Calculated properties

DFT (PBE) run on D022 Al3V(100) surface, 9.4-Å-thick slab finished: work function = 4.4 eV
DFT (PBEsol) run on AuCu(100) surface (Pmmn), 7.0-Å-thick slab finished: work function = 4.9 eV
PBE+D3(BJ) run on As3Bi2Br3Sb2 (Cm), 2D sheet, number of layers: 2 (remark: doubtful) finished: work function = 5.3 eV
DFT (PBEsol) run on AuPd(11-20) surface (P-6m2), 7.0-Å-thick slab finished: work function = 5.1 eV
DFT (LDA) run on AsPTa2(010) surface (Imm2), 5.0-Å-thick slab finished: work function = 4.8 eV
optB88-vdW run on TiZrN2 (P4/mmm), (110) surface, 11.0 Å film finished: work function = 2.7 eV
PBE+D3(BJ) run on In2Te3 (R-3m), sheet, 1 layer finished: work function = 5.3 eV
revPBE+D3 run on O4PbSn3, Sb(Pb) in a sheet, 1-in-4 replacement (remark: doubtful) finished: work function = 1.8 eV
DFT (PBEsol) run on InSn(010) surface (C2/m), 6.6-Å-thick slab finished: work function = 4.0 eV
r2SCAN+SOC run on YGe3 (Cmcm), (001) surface, 9.7 Å film finished: work function = 4.1 eV
DFT (LDA) run on PdSn, (010) slab, thickness ≈ 8 Å, Ag substituted for the outermost Pd finished: work function = 4.6 eV
LAK run on epsilon-CoSi(001) surface, 11.0-Å-thick slab finished: work function = 4.5 eV [experimental value: CoSi (P213): work function = 4.87 eV (polycrystal)]
optB88-vdW run on Ge2RbRu2(010) surface (Fddd), 5.3-Å-thick slab finished: work function = 2.7 eV
DFT (r2SCAN) run on NiRu(110) surface (P4/mmm), 9.0-Å-thick slab finished: work function = 4.9 eV
RPBE run on Pd(111) surface (Fm-3m), 6.7-Å-thick slab finished: work function = 4.8 eV [experimental value: work function = 5.44 eV ((111) face)]
DFT (PBEsol) run on P2W(010) surface (Cmc21), 11.1-Å-thick slab finished: work function = 4.9 eV